DFT results

[PBEsol] PbMgS2 (P3m1), at 2 GPa: hole mass (harmonic mean over directions) = 0.592 m_e
[MVS] PtTiGeSi (P4mm): density of states within about 0.2 eV of the Fermi level = 0.685 states/eV per atom, mean Fermi velocity = 4.069 10⁵ m/s
[GFN1-xTB (tight binding)] wurtzite InAs (P63mc): volume = 28 Å³ per atom [experimental value: InAs (F-43m): volume 27.79 Å³/atom (diffraction)]
[LDA] TiV₂Mn (Fm3̄m, no. 225): density of states within about 0.2 eV of the Fermi level = 1.333 states/eV per atom, mean Fermi velocity = 3.805 10⁵ m/s, shear modulus (Hill average) = 49.05 GPa, Young's modulus (Hill average) = 136.6 GPa, elastic constant C11 = 340.6 GPa, elastic constant C12 = 148.6 GPa
[HSEsol] hexagonal Co₃N, (101̄0) plane strained biaxially by +1.6%: largest spin moment on one atom = 1.482 μB
[PBEsol] LiAuBi₂Se₄ (P2/m, no. 10), same cell size and shape as LiAgBi₂Se₄: calculated band gap = 0.0 eV
[r²SCAN] velikite (Cu₂HgSnS₄), P = 6 GPa: median energy of the optical transitions = 3.530 eV
[MACE-MPA-0 (machine-learned potential)] IrCo₆Pt (P6̄m2, no. 187): energy of formation = 0.0 eV per atom
[LDA] chalcopyrite MgGeP₂, P = 6 GPa: volume = 20 Å³ per atom
[r²SCAN] zircon LuVO₄, (001) plane strained biaxially by -1.5%: energy relative to the unstrained cell = 5.913 meV/atom, mean in-plane stress, positive in tension = -4.551 GPa
[HSE06] GaTaO4 (Pnc2): volume = 11 Å³ per atom
[HSE06] palmierite-type Ba3Nb2O8 (R-3m): calculated band gap = 6.2 eV
[PBEsol] Ti₄InPbN₂ (P6̄m2, no. 187): volume = 14 Å³ per atom
[r²SCAN] CaRh₂Sn₇ (I4/mmm, no. 139): density of states within about 0.2 eV of the Fermi level = 0.400 states/eV per atom
[HSE06] Cs3NaS2 (P-4m2): calculated band gap = 2.5 eV
[r²SCAN] Nb3MoRu2 (P4/mmm), +2% biaxial strain in the (001) plane (remark: doubtful): density of states within about 0.2 eV of the Fermi level = 0.772 states/eV per atom